DFT results

orthorhombic AuNiLa2Mg4 [Amm2], neutral Mg vacancy defect (Vac_Mg) (next to 1 Au, 5 La, 4 Mg and 2 Ni), 32-atom cell
functional: PBEsol
density of states within about 0.4 eV of the Fermi level: 0.669 states/eV per atom

rhombohedral Au4Ba3 [R-3], neutral Au vacancy defect (Vac_Au) (site 3 of 3), 28-atom cell, Au-rich
functional: HSE06
remark: doubtful: it includes the strain energy of another functional's geometry
defect formation energy: 1.0 eV

RuNi3Al4 [Cmmm], Au substituting for Ru, 1 in 4
functional: HSE06
density of states within about 0.4 eV of the Fermi level: 0.306 states/eV per atom

CsCl-type InLa [Pm-3m]
functional: PBEsol
density of states within about 0.4 eV of the Fermi level: 0.742 states/eV per atom
shear modulus (Hill average): 21.37 GPa
Young's modulus (Hill average): 56.64 GPa
elastic constant C11: 64.37 GPa
elastic constant C12: 48.93 GPa
elastic constant C44: 41.00 GPa

Rh2Ge, slab model of the (100) surface, about 11 Å thick, with Ir for the outermost Rh
functional: PBEsol
work function: 4.8 eV

orthorhombic NiPdSr2As4 [Amm2]
functional: SevenNet-l3i5 (machine-learned potential)
energy of formation: -0.8 eV/atom

orthorhombic Pt3Fe8Mn [Cmmm]
functional: HSE12s
remark: not the ground state; doubtful: the run may have ended in a false, metastable or unconverged electronic or spin state
density of states within about 0.4 eV of the Fermi level: 0.243 states/eV per atom
spin polarisation near the Fermi level: -31.85 %
largest spin moment on one atom: 4.114 μB

K2PuCl6 [C2/m], F substituting for Cl (2-fold site), 1 in 24
functional: PBEsol
lattice constant a: 12.45 Å
lattice constant b: 7.200 Å
lattice constant c: 7.345 Å
mean distance from the doped site to its nearest neighbour: 2.066 Å
change in volume per atom: 0.177 %

AgFeO2 [C2/c], (001) surface, 7.4 Å film
functional: HSE06
remark: doubtful
computed band gap: 2.2 eV
measured: bulk AgFeO2 (3-layer polytype, R-3m): optical gap 1.82 eV (powder, diffuse reflectance)

monoclinic InRuI6 [C2]
functional: rev-vdW-DF2
energy of formation: -0.6 eV/atom

triclinic In3ZnMg6Ca4 [P1]
functional: HSE06
density of states within about 0.4 eV of the Fermi level: 0.436 states/eV per atom
energy of mixing from Ca2Mg3Zn2 and Ca2Mg3In2 in the C2/m structure: 0.676 meV/atom

cubic TiS2 [Fd-3m]
functional: r2SCAN
shear modulus (Hill average): 34.25 GPa
Young's modulus (Hill average): 84.89 GPa
elastic constant C11: 87.17 GPa
elastic constant C12: 37.74 GPa
elastic constant C44: 42.62 GPa
Poisson's ratio (Hill average): 0.239